HSE03 gives the neutral Se vacancy (VSe) (site 1 of 6) in a sheet of Bi1 Sb3 Se6 (20-site supercell) an electron affinity χ of 4.52 eV. rev-vdW-DF2 predicts that Fe on the Pt site (Fe(Pt)) in VPtS₄ (vanadium platinum sulfide) in P3̄m1 (1 of 4 replaced) has a DOS within ~0.4 eV of EF of 0.590 states/eV per atom, a spin polarisation in the vicinity of the Fermi level of 24.31 %, a net spin magnetisation per cell of 5.569 Bohr magnetons and a largest local spin magnetic moment μ_spin of 1.343 Bohr magnetons. r²SCAN gives As on the Si site (AsSi) (next to 4 Hf, 2 Si and 3 Ti) in ordered Hf₀.₅Ti₀.₅Si in P2₁/m (1 of 16 replaced) (remark: doubtful: the average over energy may be far from the value at the Fermi level itself, and can even change the other way) a DOS within ~0.4 eV of EF of 0.343 states/eV per atom. GGA-PBE predicts that a neutral Mo-on-Te antisite in WMoS2Te2 in P-6m2 (under -1.6% of biaxial strain in the (0001) plane (on the ordered crystal's own axes), 24-atom cell) (remark: doubtful) has a net spin magnetisation per cell of 0.048 Bohr magnetons. GGA-PBEsol gives ordered Mg₀.₂Cd₀.₂Zn₀.₆S (112̄0) in R3m (7.8 Å thin film) an avg. NN distance rNN of 2.305 Å, a slab thickness between the outermost nuclei of 6.661 Å and a shortest interatomic distance of 2.236 Å. HSE predicts that ZrTiS4 in P-3m1 has a theoretical maximum bandgap in the neighbourhood of the Fermi energy of 0.756 eV and a theoretical HOMO-LUMO energy gap ΔEHL of 0.756 eV. DFT-LDA gives neutral antisite Ga on the In sublattice (GaIn) in ordered Ga₀.₅AlIn₀.₅O₃ in R3 (40-atom supercell, referenced to the pure elements) (remark: doubtful: it includes the strain energy of another functional's geometry) an E_form of -0.73 eV. HSE06@PBE predicts that the (010) surface of Ga3AlP3As in Cm (3.9 Å film) has an IP of 6.06 eV. PET-OMat-S (machine-learned potential) predicts that intermetallic NbCoSn (110) in F4̄3m (10.4 Å thin film) has a surface energy σ of 1.91 J/m². In experiments on RbTcO4 (I41/a), the volume is 18.70 Å³/atom (diffraction). PET-OMat-S (machine-learned potential) gives scheelite-type RbTcO₄ in I4₁/a a cell volume per atom of 19.9 A^3/atom. As measured, TiO2 (phase not stated) has an ionisation energy of 7.3 eV. GGA-PBEsol gives TiO₂-B (100) (11.7 Å thin film) an IP of 7.55 eV. GGA-PBEsol gives Sn on the Ti site (SnTi) in ordered Hf₀.₆Ti₀.₄N in R3̄m (16.7% Sn-doped) a DOS within ~0.4 eV of EF of 0.352 states/eV per atom. r²SCAN gives In substituting for Cd in Ti2CdPb in Pmmm (1 in 8) a DOS within ~0.4 eV of EF of 0.773 states/eV per atom. r2SCAN+rVV10 gives Bi1 Ge2 Sb1 Te5 in R3m a theoretical maximum bandgap in the neighbourhood of the Fermi energy of 0.287 eV and a theoretical HOMO-LUMO energy gap ΔEHL of 0.287 eV. MS2 predicts that ordered Ta₂.₅Nb₁.₅CN in Pm (remark: doubtful: it includes the strain energy of another functional's geometry) has a ΔHf of -0.72 eV atom⁻¹. DFT-LDA gives a 2D form of Ge1 S1 Se1 in P3m1 (1-layer-thick film) (remark: doubtful) a WF of 5.71 eV.